DFT results

Crystal	Space group	System	Method	Remark	Result	experimental value
orthorhombic Au2PdInSn4	Pmn2_1	at 0.5 GPa	DFT (PBEsol)	-	electronic density of states near the Fermi level (within about 0.4 eV) 0.391 states/eV per atom	-
Zr2NCl	P-6m2	-	PET-OMat-S (machine-learned potential)	-	compression modulus 114 GPa	-
monoclinic ZrGeSi2O8	C2/m	at 4 GPa	r2SCAN meta-GGA	-	cell length a 8.719 Å; lattice constant b 5.788 Å; lattice constant c 4.402 Å; ρ 5.205 g/cm3; average nearest-neighbor distance ⟨d_NN⟩ 1.815 Å; min. O–1NN distance 1.748 Å	-
rhombohedral CuCrS2	R3m	(0001) in-plane biaxial strain of +3%, no out-of-plane cell relaxation	PET-OMat-S (machine-learned potential)	-	strain-induced change in total energy 16.45 meV/atom; avg. in-plane stress (+ = tension) 5.121 GPa	-
hexagonal Ag4CuAl5	P-6m2	+3.38% shear, axes [11-20] and [0001]	EAM (force field)	doubtful: it relaxed to a cell whose proportions differ from the given one's by over 8%	strain-induced change in total energy 1.251 meV/atom; stress in shear 0.708 GPa	-
MnPd2Ni	Pmm2	-	DFT (PBEsol)	-	longest Mn bond length in the first coordination shell 2.865 Å	-
CrTiCN	Cm	+2.4% biaxial strain in the (001) plane, other dimensions held	DFT (PBEsol)	-	electronic density of states near the Fermi level (within about 0.4 eV) 0.365 states/eV per atom; largest atomic spin magnetic moment 1.649 μ_B; strain-induced change in total energy 20.88 meV/atom; avg. in-plane stress (+ = tension) 15.05 GPa	-
monoclinic CrSe2O6	P2_1/c	-	DFT (PBE)	-	electronic density of states near the Fermi level (within about 0.4 eV) 0.304 states/eV per atom; spin polarization near E_F 100 %; largest atomic spin magnetic moment 1.986 μ_B	-
cubic perovskite BaTiO3	-	+2.25% shear, axes [110] and [001]	DFT (PBEsol)	doubtful	lowest zone-center optical phonon frequency (negative if imaginary) -183.3 cm^-1	-
tetragonal NbWO4	I-4m2	-	vdW-DF-C09	-	E_f -2.4 eV/atom	-
monoclinic TaW3Ag	Cm	+1% [001] uniaxial strain	DFT (PBEsol)	-	strain-induced change in total energy 1.721 meV/atom; uniaxial stress (tension positive) 3.421 GPa	-
tetragonal AgO	P4_2/mmc	(001) in-plane biaxial strain of +1.5%	PET-OMat-S (machine-learned potential)	-	volume 15 Å³/atom	unstrained AgO (C2/c): volume = 13.33 Å³/atom (diffraction)